First-principles data

According to r2SCANh, orthorhombic BaCrO$_{4}$ [Pnma, #62] has a theoretical band gap of 3.8 eV. In the lab, it shows a band gap of 2.63 eV (powder, UV-visible diffuse reflectance).
At the PET-OMat-S (machine-learned potential) level, double perovskite Ba2MnMoO6 [Fm-3m] shows a bulk modulus of 117 GPa.
According to r2SCAN+D3(BJ), Ta2SnS4Se2 [P3m1] has a volume of 22 Å³/atom.
According to EAM (force field), monoclinic Co$_{3}$PtCu$_{4}$ [P2/m, #10] (+0.8% biaxial strain in the (001) plane) has an energy relative to the unstrained cell of 0.571 meV/atom and a mean in-plane stress, positive in tension of 0.969 GPa.
According to mBEEF, orthorhombic KAsS$_{3}$ [Immm, #71] has a theoretical smallest direct gap of 1.774 eV.
At the r2SCAN+D4 level, orthorhombic MgZn$_{3}$O$_{4}$ [Pmc2$_{1}$, #26] shows a volume of 12 Å³/atom.
According to PET-OMAD-S (machine-learned potential), tetragonal Sc$_{5}$SiTe$_{4}$ [I4/m, #87] (+3% biaxial strain in the (001) plane) has a volume of 25 Å³/atom.
At the hybrid DFT (HSE06) level, hexagonal BaTiAs$_{2}$ [P6$_{3}$/mmc, #194] shows a density of states within about 0.2 eV of the Fermi level of 0.139 states/eV per atom.